DFT results

Task: estimate the r²SCAN result for Ruddlesden-Popper Sr2TiO4 (I4/mmm) (+3% shear strain between [100] and [001]) (remark: without LO-TO splitting).
Answer: ω_max(Γ) 565 1/cm
In experiments on unstrained Sr2TiO4 (I4/mmm), the highest zone-centre phonon is 578 cm⁻¹ (powder, Raman).